Computed values

AM05 predicts that 3C-SiC has a V/N of 10.3 Å^3/atom. Experimentally, it has a volume of 10.35 Å³/atom (diffraction).
GGA-PBEsol gives SrPbHfTiO₆ in Pmm2, #25 (uniaxially strained by -1.2% along [100]) a computed bandgap of 2.41 eV.
PW91 gives TiNb₃Ir₈ in P4̄m2, #115 a N(E) within ~0.4 eV of EF of 1.241 states/eV per atom.
PBE0@PBE gives a sheet of WO2 an ionization potential of 7.07 eV.
PET-MAD-S 1.6 (machine-learned potential) predicts that K₅LiSe₃ in P6̄2m, #189 has a V/N of 35.3 Å^3/atom.
PET-OMat-S (machine-learned potential) gives ZrSi₅N₈ in Pm, #6 a minimum optical phonon frequency ω_min at the Γ point (imaginary modes negative) of 46.27 1/cm.
DFT-LDA gives VW₂N₃ in R32, #155 (R32 site ordering, fraction of unlike pairs = 58%) a ρ of 13.70 g cm⁻³, a mean distance to the closest neighbouring atom of 2.096 Å, a unit cell dimension a of 4.834 Å and a cell length c of 16.55 Å.
DFT-LDA gives Li₂GeS₃ in Cc, #9 (+2.25% [001]/[010] shear strain) (remark: doubtful) a hole conductivity effective mass (directional harmonic mean) of 0.764 m0.
r2SCAN meta-GGA gives HfTiCu₂Ge₂ in Cmcm, #63 (remark: doubtful: it includes the strain energy of another functional's geometry) an energy difference ΔE with respect to the I4mm ordered configuration of 1.168 meV/atom.
r²SCANh predicts that GeSi2O6 in C2 has a computed minimum direct band gap of 6.597 eV.
r2SCAN meta-GGA gives PdAu in R3̄m, #166 ((0001)-plane biaxial strain: +2.4%) (remark: doubtful) a strain energy Es of 12.26 meV/atom.
GLLB-SC predicts that AlB₃N₄ in Imm2, #44 (pressure: 2 GPa) has a computed minimum direct band gap of 5.468 eV.